Within HSE12+SOC, the (11-20) surface of Nb3VN4 [P3m1] (7.8 Å film) (remark: doubtful: it includes the strain energy of another functional's geometry) is found to have a surface energy σ of 1.3 J/m^2.
Neutral interstitial H (H_i) in monoclinic ordered Sc0.5Al0.5N [P2/m] (24-atom cell) was studied in PBEsol, where its calculated widest band gap in the vicinity of the Fermi level equals 0.725 eV and its calculated E_LUMO − E_HOMO equals 0.000 eV.
As measured, undoped Te (P3121) has a band gap of 0.33 eV. Ca substituting for Te in Te [P3121] (11.1% Ca) was studied in HSE06, where its calculated widest band gap in the vicinity of the Fermi level equals 0.578 eV and its calculated E_LUMO − E_HOMO equals 0.578 eV.
Within MS1, trigonal Sn2Sb2Se5 [P-3m1] is found to have a calculated widest band gap in the vicinity of the Fermi level of 0.227 eV and a calculated E_LUMO − E_HOMO of 0.227 eV.
Within r²SCAN, the (10-10) surface of BaCa6 [R-3] (4.7 Å film) (remark: doubtful: it includes the strain energy of another functional's geometry) is found to have a surface energy σ of 0.5 J/m^2.
Within BEEF-vdW, a neutral Ca vacancy (next to 2 Au, 6 Ca and 6 Pt) in Ca6Pt5Au [Immm] (24-atom cell, from the pure elements) (remark: doubtful: it includes the strain energy of another functional's geometry) is found to have a defect formation enthalpy ΔH_f of 2.5 eV.
Within HLE17, Co2Si3 [P-3m1] is found to have a calculated E_g of 0.0 eV.
Measurements on HgS (phase not stated) find an ionisation energy of 5.9 eV (photoelectric threshold). The (001) face of tetragonal mercury sulfide (HgS) [P42/mnm] (12.5 Å film) was studied in r2SCAN+D3(BJ), where its E_vac − E_VBM equals 5.9 eV.
Within rVV10, PtPdTe3Se [P3m1] is found to have a K_0 of 58 GPa.
Within r²SCAN, a neutral Nb antisite on the Al site (Nb_Al) in tetragonal intermetallic YNb2Al4 [I4/mmm] (28-atom cell, from the pure elements) is found to have a defect formation enthalpy ΔH_f of 1.6 eV.
A Cu-on-Cd substitution (Cu_Cd) (site 2 of 2) in orthorhombic beryllium cadmium oxide (BeCd3O4) [Pmn21] (1 in 12) was studied in PBEsol+SOC, where its cell spin magnetic moment equals 1.008 Bohr magnetons, its largest local spin magnetic moment μ_spin equals 0.565 Bohr magnetons and its maximum on-site orbital magnetic moment (absolute value) equals 0.156 Bohr magnetons.
In the lab, ZrW2O8 (P213) shows a band gap of 4.0 eV. Within HSE06+D3(BJ), trigonal zirconium tungsten oxide (ZrW2O8) [P-3m1] is found to have a calculated lowest direct bandgap of 4.931 eV and a reciprocal of the direction-averaged inverse hole effective mass of 2.822 m₀.
The (10-10) face of hexagonal cadmium zinc sulfide (Cd2ZnS3) [P63mc] (3.5 Å film) was studied in PBEsol, where its surface energy σ equals 0.3 J/m^2.
Within HSE06, Na2LiRhH6 [Fm-3m] is found to have a G_H of 33.67 GPa, a VRH-averaged elastic modulus E of 79.95 GPa, an elastic stiffness constant C11 of 80.08 GPa, an elastic stiffness constant C12 of 23.86 GPa, an elastic stiffness constant C44 of 37.99 GPa and a polycrystalline Poisson's ratio ν (Hill average) of 0.187.
A neutral Se vacancy (V_Se) (next to 6 Mg) in monoclinic Mg2Pb5S5Se2 [Cm] (42-atom cell, from the pure elements) was studied in OFR2 (remark: doubtful: it includes the strain energy of another functional's geometry), where its defect formation enthalpy ΔH_f equals 3.1 eV.
Within PBEsol, orthorhombic ordered Rb0.5Na0.5Mg0.75Cd0.25Bi [Fmm2] is found to have a V/N of 33 Å^3/atom.
Within HSE06, tetragonal In2Au4SbBi [I4/mmm] is found to have a D(E) averaged from about 0.4 eV below to about 0.4 eV above E_F of 0.337 states/eV per atom.
monoclinic intermetallic Ta3W3Mo [Cm] was studied in SG4, where its D(E) averaged from about 0.4 eV below to about 0.4 eV above E_F equals 0.644 states/eV per atom.
Within HSE06, the (11-20) trigonal intermetallic Cu2Al surface [P-3m1] (8.2 Å film) (remark: doubtful) is found to have a D(E) averaged from about 0.2 eV below to about 0.2 eV above E_F of 0.324 states/eV per atom.
Within TM, a free-standing 2D crystal of monoclinic HfTaS3Se [Pm] (1 layer) (remark: doubtful) is found to have a D(E) averaged from about 0.2 eV below to about 0.2 eV above E_F of 0.385 states/eV per atom.
Within r2SCAN+rVV10, a Fe-on-Pd substitution (Fe_Pd) in monoclinic tantalum palladium sulfide (Ta2PdS6) [C2/m] (1 in 5) is found to have an energy of substitution of 0.5 eV.
Within optB88-vdW, a neutral Pd vacancy (V_Pd) in tetragonal intermetallic Mg2PdBi [P4/mmm] (32-atom cell, from the pure elements) (remark: doubtful: it includes the strain energy of another functional's geometry) is found to have a defect formation enthalpy ΔH_f of 1.4 eV.
orthorhombic intermetallic Zr5Pt [Cmmm] was studied in EAM (force field) (remark: doubtful: it relaxed to a cell whose proportions differ from the given one's by over 8%), where its V/N equals 22 Å^3/atom.
Within HSE06, the (110) tetragonal intermetallic Ti3TaIn2 surface [P4/mmm] (7.0 Å film) is found to have a WF of 4.5 eV.
Within r²SCAN, a neutral Cu antisite on the Co site (Cu_Co) in orthorhombic intermetallic Y5Co2Cu [Fmmm] (32-atom cell) is found to have a D(E) averaged from about 0.4 eV below to about 0.4 eV above E_F of 1.021 states/eV per atom.
A neutral Cu interstitial in LaCu4AsP2 [P4/nmm] (32-atom cell, from the pure elements) was studied in HSE06 (remark: doubtful: it includes the strain energy of another functional's geometry), where its defect formation enthalpy ΔH_f equals 0.9 eV.
Within GAM, a Hg-on-Ga substitution (Hg_Ga) in cubic intermetallic Zr6GaBi [Pm-3] (1 in 4) is found to have a D(E) averaged from about 0.4 eV below to about 0.4 eV above E_F of 1.217 states/eV per atom.
trigonal Cd2Zn4SeTe5 [P3m1] was studied in MN12-SX, where its calculated widest band gap in the vicinity of the Fermi level equals 1.201 eV and its calculated E_LUMO − E_HOMO equals 1.201 eV.
A Li-on-Mg substitution (Li_Mg) in rhombohedral magnesium gadolinium oxide (MgGd3O) [R-3m] (1 in 6) was studied in PBEsol, where its a equals 6.799 Å, its cell parameter along the c axis equals 8.358 Å, its average nearest-neighbor distance at the 12-coordinate dopant site equals 3.403 Å and its change in average atomic volume equals -0.157 %.
Within LDA, SrAgZn [P-62m] is found to have a D(E) averaged from about 0.4 eV below to about 0.4 eV above E_F of 0.620 states/eV per atom.
A thin (10-10)-oriented layer of Nb6CN2 (about 9 Å thick (on the ordered crystal's own axes), with Ta for the outermost Nb) was studied in optB88-vdW, where its WF equals 4.1 eV.
tetragonal CaTaNO2 [I4/mcm] was studied in SOGGA, where its reciprocal of the direction-averaged inverse hole effective mass equals 0.393 m₀.